DFT results

CSi7 (space group Pm) / DFT-PBEsol / bulk elastic modulus 105 GPa
SnZrO3 (space group Pm-3m) / DFT-PBEsol / bulk elastic modulus 170 GPa
YGa2 (space group P6/mmm) / DFT-PBE / bulk elastic modulus 72 GPa
Ta2PtNiSi2 (space group P21/m) / MACE-MPA-0 (machine-learned potential) / bulk elastic modulus 257 GPa
body-centered cubic Na / DFT-PBEsol / bulk elastic modulus 8 GPa [measured: bulk modulus 6.8 GPa (300 K)]
Cs2SnBr4Cl2 (space group I4/mmm) / MACE-MPA-0 (machine-learned potential) / bulk elastic modulus 9 GPa
SnSi5C6 (space group Cm) / PET-OMAD-S+D3(BJ) (machine-learned potential) / bulk elastic modulus 203 GPa
fcc Ti / DFT-PBEsol / bulk elastic modulus 115 GPa [measured: Ti (P63/mmc): bulk modulus 108 GPa (polycrystal, 293 K)]
Zn3Mn (space group Pm-3m), at the lattice parameters of Ni3Mn / DFT-PBEsol / bulk elastic modulus 280 GPa
double perovskite Cs2AgSbBr6 / DFT-PBE / bulk elastic modulus 21 GPa
Al5P4As (space group R3m) / GFN1-xTB (tight binding) / bulk elastic modulus 69 GPa
Na2SnMoO6 (space group R-3) / PET-MAD-S 1.6+D3(BJ) (machine-learned potential) / bulk elastic modulus 154 GPa
pyrochlore Hg2Ta2O7 / DFT-PBEsol / bulk elastic modulus 169 GPa
MgSnO3 (space group Pm-3m) / CHGNet 0.3.0 (machine-learned potential) / bulk elastic modulus 198 GPa
Fe3Au (space group Pm-3m) / DFT-PBEsol / bulk elastic modulus 186 GPa
Sc3GaAs4 (space group P3m1) / DFT-r2SCAN / bulk elastic modulus 60 GPa
wurtzite GaSb / AM05 / bulk elastic modulus 46 GPa [measured: GaSb (cubic, F-43m): bulk modulus 56.35 GPa (298 K)]
Bi4PO4Br (space group C2/m) / MACE-MPA-0 (machine-learned potential) / bulk elastic modulus 40 GPa
wurtzite Si0.5Ge0.5 (space group P6_3mc) / GFN1-xTB (tight binding) / bulk elastic modulus 76 GPa
Pb3C2Ge (space group P3m1) / MACE-MPA-0 (machine-learned potential) / bulk elastic modulus 54 GPa
Pb2ZrHfO6 (space group Cm) / SevenNet-l3i5 (machine-learned potential) / bulk elastic modulus 119 GPa
rutile CoF2 / PET-OMat-S (machine-learned potential) / bulk elastic modulus 97 GPa [measured: bulk modulus 110.41 GPa (rutile, 298 K, adiabatic, Hill average from single-crystal elastic constants, ultrasonic pulse)]
Fe7Ni (space group P-6m2) / MEAM (force field) / bulk elastic modulus 175 GPa
Li2InGa2As (space group P3m1) / PET-OMAD-S (machine-learned potential) / bulk elastic modulus 47 GPa
Cd2ZnSe3 (space group I-4m2) / PW91 / bulk elastic modulus 51 GPa
face-centered cubic Rh / DFT-PBEsol / bulk elastic modulus 286 GPa [measured: bulk modulus 270.4 GPa (measurement temperature between 1 and 300 K)]
B2 YZn / DFT-PBEsol / bulk elastic modulus 67 GPa [measured: bulk modulus 64.2 GPa (single crystal, from single-crystal elastic constants)]
Fe2Co3Pt (space group Cmmm) / EAM (force field) / bulk elastic modulus 226 GPa
bcc Fe / revPBE / bulk elastic modulus 169 GPa [measured: bulk modulus 168 GPa (α, 300 K)]
ScInGa2O6 (space group R3), R3 order with 50% unlike pairs / MACE-MPA-0 (machine-learned potential) / bulk elastic modulus 177 GPa
ordered GaSe0.125S0.875 (space group P3m1) / PET-OMAD-S+D3(BJ) (machine-learned potential) / bulk elastic modulus 43 GPa
2H-Ge / DFT-PBEsol / bulk elastic modulus 67 GPa [measured: Ge (Fd-3m): bulk modulus 77 GPa (experimental reference value)]